| Formula | Space group | System | Theory | Long-wavelength refractive index (IPA) | Δn(ω→0) in the IPA | lab value |
|---|---|---|---|---|---|---|
| triclinic TiCr₃O₆ | P1, No. 1 | gap: HSE06, wavelength: 589, thickness: 500 | r²SCAN+U with independent particles and HSE06's gap, at long wavelengths | 2.37 | 0.114 | - |
| triclinic LiH₂PO₄·H₂O | P1, No. 1 | gap: HSE06, wavelength: 589, thickness: 500 | r²SCAN+D4 with independent particles and HSE06's gap, at long wavelengths | 1.52 | 0.061 | - |
| B2O3 | Fdd2 | gap: HSE06, wavelength: 589, thickness: 500 | r²SCAN with independent particles and HSE06's gap, at long wavelengths | 1.55 | 0.139 | B2O3 (amorphous): refractive index 1.485 (at 589 nm); B2O3 (hexagonal, P3121): size of the birefringence 0.033 |
| orthorhombic Rb₂O₂ | Immm, No. 71 | gap: G0W0, wavelength: 589, thickness: 500 | r²SCAN+rVV10 with independent particles and G0W0's gap, at long wavelengths | 1.58 | 0.110 | - |
| CsFeO2 | I-42d | gap: own, wavelength: 589, thickness: 500 | r²SCAN+U with independent particles and r²SCAN+U's gap, at long wavelengths | 1.99 | 0.032 | - |
| monoclinic In₂ZnS₄ | Pc, No. 7 | gap: HSE06, wavelength: 589, thickness: 500 | r²SCAN+rVV10 with independent particles and HSE06's gap, at long wavelengths | 2.35 | 0.025 | In2ZnS4 (R3m): refractive index 2.5 (single crystal, at 480 nm, interference fringes at 10 micrometre wavelength) |
| orthorhombic Al₄BiSe₅ | Pmm2, No. 25 | gap: HSE06, wavelength: 589, thickness: 500 | r²SCAN+rVV10 with independent particles and HSE06's gap, at long wavelengths | 2.60 | 0.100 | - |
| orthorhombic FeLi₂O₃ | Fdd2, No. 43 | gap: HSE06, wavelength: 589, thickness: 500 | r²SCAN+U with independent particles and HSE06's gap, at long wavelengths | 2.48 | 0.115 | - |
| CaGe2O5 | P-1 | gap: G0W0, wavelength: 589, thickness: 500 | r²SCAN with independent particles and G0W0's gap, at long wavelengths | 1.78 | 0.041 | - |
| tetragonal CoMg₂H₅ | I4mm, No. 107 | gap: HSE06, wavelength: 589, thickness: 500 | r²SCAN+rVV10 with independent particles and HSE06's gap, at long wavelengths | 2.45 | 0.305 | - |
| orthorhombic ordered Ga₂Se₀.₅S₂.₅ | Pmm2, No. 25 | gap: HSE06, wavelength: 589, thickness: 500 | r²SCAN+rVV10 with independent particles and HSE06's gap, at long wavelengths | 2.42 | 0.080 | - |
| perovskite HfSrS₃ | Pnma, No. 62 | gap: HSE06, wavelength: 450, thickness: 500 | r²SCAN with independent particles and HSE06's gap, at long wavelengths | 2.65 | 0.041 | - |
| orthorhombic GeP₂ | Pbam, No. 55 | gap: G0W0, wavelength: 589, thickness: 500 | r²SCAN with independent particles and G0W0's gap, at long wavelengths | 2.96 | 0.191 | - |
| cubic VScBa₂O₆ | Fm-3m, No. 225 | gap: HSE06, wavelength: 589, thickness: 500 | r²SCAN+rVV10 with independent particles and HSE06's gap, at long wavelengths | 2.35 | 0.000 | - |
| orthorhombic SnTiSe₃ | Pnma, No. 62 | gap: HSE06, wavelength: 589, thickness: 500 | r²SCAN+rVV10 with independent particles and HSE06's gap, at long wavelengths | 3.81 | 0.417 | - |
| monoclinic VCoLiSiO₆ | C2, No. 5 | gap: HSE06, wavelength: 589, thickness: 500 | r²SCAN+U with independent particles and HSE06's gap, at long wavelengths | 1.98 | 0.068 | - |